Benchmark for brownmillerite-type Ca2MnAlO5

### Volume
| source | value | notes |
|---|---|---|
| PBE | 12.19 Å³/atom | calculated |
| PBE+U | 12.34 Å³/atom | calculated |
| r2SCAN+U | 11.96 Å³/atom | calculated |
| r²SCAN | 11.91 Å³/atom | calculated |
| expt. | 11.87 Å³/atom | diffraction |